DFT results

formula  symmetry  system  functional  remark  result  experiment
orthorhombic AlGaAs2  Pmn21, no. 31  -  GFN1-xTB (tight binding)  -  energy relative to the Cm order 2.234 meV/atom  -
monoclinic OsCoSb4  P2/m, no. 10  -1% biaxial strain in the (001) plane  DFT-LDA  -  longest distance from Sb to its first shell of neighbours 2.881 Å; strain normal to the (001) plane 0.448 %  -
tetragonal Li2CdSiSe4  I-4, no. 82  -  DFT (PBE)  -  calculated band gap 2.31 eV  -
hexagonal GeSi2C3  P63mc, no. 186  -1.6% biaxial strain in the (11-20) plane  DFT (PBE)  -  electron effective mass 0.41 electron masses  -
cubic PbCaFeBiO6  F-43m, no. 216  -  vdW-DF-cx  -  largest spin moment on one atom 2.387 μB  -
trigonal TaNbCN  P3m1, no. 156  -2.4% biaxial strain in the (11-20) plane  PET-OMat-S (machine-learned potential)  -  volume 13.6 Å³ per atom  -
monoclinic ZrHf2IrSi4  Pm, no. 6  -  PET-OMat-S (machine-learned potential)  -  formation energy -0.65 eV per atom  -
zinc-blende MgS  -  +1.5% uniaxial strain along [111], other dimensions held  SevenNet-0+D3(BJ) (machine-learned potential)  without LO-TO splitting  highest zone-center phonon 304 cm⁻¹  unstrained MgS (Fm-3m): highest zone-centre phonon 240 cm⁻¹ (infrared spectroscopy)
orthorhombic Ga2AlAsSb2  Imm2, no. 44  -  DFT (PBE)  -  volume 27.9 Å³ per atom  -
cubic BN  -  -2.4% biaxial strain in the (001) plane  GFN1-xTB (tight binding)  -  energy relative to the unstrained cell 18.74 meV/atom; mean in-plane stress, positive in tension -22.00 GPa  -
trigonal Ta3NbNi8  P3m1, no. 156  -  r2SCAN meta-GGA  -  volume 12.6 Å³ per atom  -
trigonal Te  P3221, no. 154  +1.2% uniaxial strain along [0001]  DFT (PBE)  -  lattice constant a 4.484 Å; lattice constant c 6.042 Å; density 6.042 g/cm³; mean distance to the nearest neighbour 2.896 Å; shortest distance from Te to its first shell of neighbours 2.896 Å; longest distance from Te to its first shell of neighbours 2.896 Å  unstrained Te (hexagonal (trigonal symmetry), P3121): density 6.24 g/cm³ (298 K); unstrained Te (hexagonal, P3121): a = 4.45, c = 5.92 Å
orthorhombic MgTiB4  Pmmm, no. 47  -  SevenNet-0 (machine-learned potential)  -  shear modulus (Hill average) 112.5 GPa; Young's modulus (Hill average) 284.6 GPa  -
monoclinic GeSiO4  C2, no. 5  +1.5% uniaxial strain along [100]  DFT (PBEsol)  doubtful  hole mass (harmonic mean over directions) 4.588 m_e  -
rhombohedral AgCu5AlSn  R3m, no. 160  -  PBE+D3(BJ)  -  density of states within about 0.2 eV of the Fermi level 0.252 states/eV per atom  -
Hf2Zr3Ti3Si8  Pmm2  at 12 GPa  DFT-LDA  -  density of states within about 0.4 eV of the Fermi level 0.520 states/eV per atom  -
orthorhombic ZrTi2Co3P3  Ima2, no. 46  -  DFT (PBE)  -  magnetic moment 0.00 μB per atom  -
In6TeSSe4  -  sheet, +3.2% uniaxial strain in its plane, at right angles to a shortest lattice vector  PBE+rVV10L  doubtful  ionization energy 5.77 eV  -
tetragonal LiLaBi2O7  I-4m2, no. 119  -  DFT-LDA  -  formation energy -1.85 eV per atom  -
trigonal Sn3Ge4Si5  P3m1, no. 156  -0.5% biaxial strain in the (0001) plane  HSE06 hybrid DFT  -  calculated band gap 0.00 eV  -
rhombohedral TaNb6N7  R-3, no. 148  -  DFT (PBEsol)  -  volume 10.5 Å³ per atom  -
cubic YTl3  Pm-3m, no. 221  on the lattice of YIn3  DFT (PBE)  doubtful  mean Fermi velocity 7.730 10⁵ m/s  -
rhombohedral RuRh  R-3m, no. 166  -  DFT (PBE)  -  formation energy 0.05 eV per atom  -
cubic CaTiO3  Pm-3m  at 2.5 GPa  PET-OMat-S (machine-learned potential)  -  shear modulus (Hill average) 104.8 GPa; Young's modulus (Hill average) 264.4 GPa; elastic constant C11 347.7 GPa; elastic constant C12 103.6 GPa; elastic constant C44 94.59 GPa; Poisson's ratio (Hill average) 0.262  CaTiO3 (perovskite, Pnma) at ambient pressure: shear modulus 104 GPa, Poisson's ratio 0.25